O3-sodium chromium oxide [R-3m, No. 166] (bands: r2scan) was studied in r2SCAN, where its W (frontier d-orbital bandwidth) equals 1.39 eV, its magnitude of the largest tight-binding hopping matrix element of the frontier d bands equals 0.207 eV and its on-site energy spread within the frontier d manifold equals 0.15 eV.
Within r2SCAN+rVV10, Cu₂GaTe₃ [Imm2, No. 44] is found to have a rigidity modulus of 20 GPa and an elastic modulus of 55 GPa.
Within PBE, Ca₂AsI [R-3m, No. 166] is found to have a formation energy of -1.42 eV/atom.
bismuth cobaltate [P2₁/c, No. 14] was studied in r2SCAN+U, where its formation energy equals -1.21 eV/atom.
Na3SbSe4 [P-43m] was studied in r2SCAN+rVV10, where its volumetric mass density equals 3.26 g/cm3, its decomposition energy (negative if stable) equals 113 meV per atom and its crystal binding energy relative to isolated atoms equals 2.89 eV/atom.
Within r2SCAN, CdAl₂GeN₄ [Cmc2₁, No. 36] is found to have a cell volume per atom of 11.7 Å³ per atom.
Within r2SCAN+rVV10, Cs₂FeCl₆ [I4/mmm, No. 139] is found to have a cell volume per atom of 28.2 Å³ per atom.
Er₃Pd₂B₁₄ [Cmmm, No. 65] was studied in r2SCAN, where its volumetric mass density equals 7.26 g/cm3 and its electronic DOS g(EF) equals 0.138 per eV per atom.
Ba6Bi2AsN [Fm-3m] was studied in r2SCAN+rVV10, where its magnetization M equals 0.00 Bohr magnetons per atom.
Within r2SCAN+U+rVV10, MnTiBr5 [P2/c] (remark: the magnetic order is undecided) is found to have a site magnetic moment (max.) of 4.56 Bohr magnetons, a saturation magnetisation μ_0M_s of 0.00 T and an energy of the lowest non-ferromagnetic order relative to the ferromagnetic state of 0.0 meV per magnetic atom.
Within r2SCAN, Tl5Cd2F13 [I4/mmm] is found to have a calculated minimum vertical gap between the valence and conduction bands of 2.50 eV.
Within r2SCAN, Nb₂In₂Pb₁₃S₃ [P-6m2, No. 187] is found to have a magnetization M of 0.00 Bohr magnetons per atom.
Within a study of an altermagnet's splitting in HSE06 (with r2SCAN's k-mesh correction), Na₃Ni₂SbO₆ [Fddd, No. 70] (remark: from a coarse k-mesh) is found to have an average altermagnetic spin splitting (HSE06) of 0.030 eV.
Li6ZnO4 [P42/nmc] was studied in r2SCAN, where its volumetric mass density equals 2.92 g/cm3, its decomposition energy (negative if stable) equals -10 meV per atom and its crystal binding energy relative to isolated atoms equals 3.97 eV/atom.
Within r2SCAN+rVV10, K4Au(N3)2Cl [P-3m1] is found to have a magnetization M of 0.00 Bohr magnetons per atom.
Rb₂FeCl₄ [I4/mmm, No. 139] was studied in r2SCAN+U, where its calculated minimum vertical gap between the valence and conduction bands equals 3.44 eV.
Within r2SCAN+D4, m-gallium monotelluride is found to have a volumetric mass density of 5.33 g/cm3 and a decomposition energy (negative if stable) of -89 meV per atom. Experiment gives GaTe (C2/m) a density of 5.44 g/cm³ (monoclinic).
Within PBE, GdPt2Zn [Fm-3m] is found to have a magnetization M of 0.00 Bohr magnetons per atom.
Gd₄N₂Se₃ [C2/m, No. 12] was studied in r2SCAN, where its site magnetic moment (max.) equals 6.84 Bohr magnetons, its saturation magnetisation μ_0M_s equals 0.00 T and its energy of the lowest non-ferromagnetic order relative to the ferromagnetic state equals -5 meV per magnetic atom.
BaPdF4 [Cmc21] was studied in r2SCAN, where its volumetric mass density equals 5.42 g/cm3, its decomposition energy (negative if stable) equals 14 meV per atom and its crystal binding energy relative to isolated atoms equals 4.41 eV/atom. Experimentally, BaPdF4 (KBrF4 type, I4/mcm) has a density of 5.16 g/cm³ (X-ray).
Within r2SCAN, Gd₅Pd₂Bi [I4/mcm, No. 140] is found to have a magnetization M of 4.95 Bohr magnetons per atom.
Within r2SCAN+rVV10, BiInSe₃ [R3m, No. 160] is found to have a calculated band-gap energy of 1.03 eV. When BiInSe3 (alloy, R-3m) is measured, the band gap is 0.85 eV (film, optical).
Within r2SCAN, SrSiN2 [I-42d] is found to have a magnetization M of 0.00 Bohr magnetons per atom.
SrHPO4 [P1] was studied in r2SCAN+rVV10, where its volumetric mass density equals 3.62 g/cm3, its decomposition energy (negative if stable) equals 5 meV per atom and its crystal binding energy relative to isolated atoms equals 5.40 eV/atom. Experimentally, SrHPO4 (phase not stated) has a density of 3.544 g/cm³ (288 K).
Within r2SCAN, Rb6Cr5S8 [I4mm] is found to have a volumetric mass density of 3.25 g/cm3, a decomposition energy (negative if stable) of 37 meV per atom and a crystal binding energy relative to isolated atoms of 3.47 eV/atom.
Within r2SCAN, dipotassium disilicate [Cm, No. 8] is found to have a cell volume per atom of 15.1 Å³ per atom. Experiment gives K2Si2O5 (Cc) a volume of 15.15 Å³/atom (150 K, diffraction).
Within r2SCAN+U, CrVO3(OH) [Pc] is found to have a cell volume per atom of 8.7 Å³ per atom.
MnWF₅ [Cm, No. 8] was studied in r2SCAN+U, where its formation energy equals -2.61 eV/atom.
K₃InBr₄ [R3m, No. 160] was studied in r2SCAN+rVV10, where its magnetization M equals 0.00 Bohr magnetons per atom.
Within r2SCAN, Na₂Pd₃O₇ [C2/m, No. 12] is found to have a calculated minimum vertical gap between the valence and conduction bands of 0.38 eV.
Within PBE, CoNbCl₆ [Fdd2, No. 43] is found to have a magnetization M of 0.25 Bohr magnetons per atom.
Li₅Sc₂Nb₂C₃ [P-3m1, No. 164] was studied in r2SCAN, where its site magnetic moment (max.) equals 0.10 Bohr magnetons, its saturation magnetisation μ_0M_s equals 0.04 T, its magnitude of the spin polarisation P at the Fermi energy equals 1 % and its energy of the lowest non-ferromagnetic order relative to the ferromagnetic state equals 10 meV per magnetic atom.